Computed values

Crystal	Symmetry	Case	Functional	Result	observed
orthorhombic YBO2Se	Cmc21, orthorhombic	-	HSE	calculated minimum direct band gap 3.84 eV	-
CsNaCdTe2	Cccm	-	HSEsol	calculated minimum direct band gap 2.41 eV; ρ 4.78 g/cm^3; decomposition energy ΔE_d (compound minus competing phases) -14 meV/atom	-
AlCmO3	R-3c	-	HSE	calculated minimum direct band gap 6.14 eV	-
monoclinic KLaP2S6	Pc, monoclinic	-	HSE	calculated minimum direct band gap 3.71 eV	-
orthorhombic Ge2H6BrCl	Pmc21, orthorhombic	-	HSE	calculated minimum direct band gap 5.57 eV	-
orthorhombic BaCuO2Br	Cmcm, orthorhombic	-	r2SCANh	calculated minimum direct band gap 2.64 eV; ρ 4.77 g/cm^3; decomposition energy ΔE_d (compound minus competing phases) -36 meV/atom	-
monoclinic GdCu2I5	C2, monoclinic	-	r²SCAN	calculated minimum direct band gap 1.57 eV	-
trigonal KSc(SO4)2	P-3m1, trigonal	-	PBE0	calculated minimum direct band gap 7.02 eV	-
tetragonal KGa3	I-4m2, tetragonal	-	HSE	calculated minimum direct band gap 0.67 eV	-
monoclinic NaPdZr2F11	C2/m, monoclinic	-	r²SCAN	calculated minimum direct band gap 2.70 eV	-
La2NiO3F2	Cccm	-	r2SCAN+U	calculated minimum direct band gap 3.33 eV	-
orthorhombic LiB3O5 (LBO)	Amm2, orthorhombic	-	r2SCANh	calculated minimum direct band gap 4.54 eV; ρ 2.19 g/cm^3; decomposition energy ΔE_d (compound minus competing phases) 176 meV/atom	LiB3O5 (Pna21): band gap 7.78 eV (298 K, direct), density 2.478 g/cm³ (single crystal)
rhombohedral Ac3BiTe6	R-3c, rhombohedral	-	HSE	calculated minimum direct band gap 1.54 eV	-
monoclinic NiTa2S6	C2/m, monoclinic	-	HSE	calculated minimum direct band gap 0.81 eV	-
trigonal KLiGeF6	P312, trigonal	-	HSEsol	calculated minimum direct band gap 9.04 eV; ρ 3.03 g/cm^3; decomposition energy ΔE_d (compound minus competing phases) -8 meV/atom	-
Na2PdS2	Cmc21	-	HSE	calculated minimum direct band gap 2.59 eV	-
monoclinic ordered CdSiSb0.5As1.5	C2, monoclinic	-	HSE	calculated minimum direct band gap 1.12 eV	-
orthorhombic CeScPaO6	Imm2, orthorhombic	non-spin-polarized	r²SCAN	calculated minimum direct band gap 2.40 eV	-
monoclinic LiMgAlF6	P2, monoclinic	-	HSE	calculated minimum direct band gap 10.24 eV	-
monoclinic YPaSe4	P2/m, monoclinic	-	HSE	calculated minimum direct band gap 2.29 eV	-
MgCr2O4	Fd-3m	-	r2SCAN+U	calculated minimum direct band gap 3.25 eV	MgCr2O4 (Fd-3m): optical gap 1.95 eV (nanostructure, diffuse reflectance)
monoclinic CsCd2Se3	C2, monoclinic	-	r2SCAN+rVV10	calculated minimum direct band gap 1.58 eV	-
orthorhombic ordered In0.25Ga0.75N	Pmn21, orthorhombic	-	HSE	calculated minimum direct band gap 2.38 eV; ρ 6.42 g/cm^3; decomposition energy ΔE_d (compound minus competing phases) 37 meV/atom	In0.25Ga0.75N (alloy, P63mc): band gap 2.55 eV (film, 105 nm, 295 K, optical transmission)
rhombohedral barium titanium oxide	-	-	HSE	calculated minimum direct band gap 4.35 eV	BaTiO3 (tetragonal, P4mm): smallest direct gap 3.13 eV (single crystal, 298 K, from k^2 extrapolation, optical absorption edge)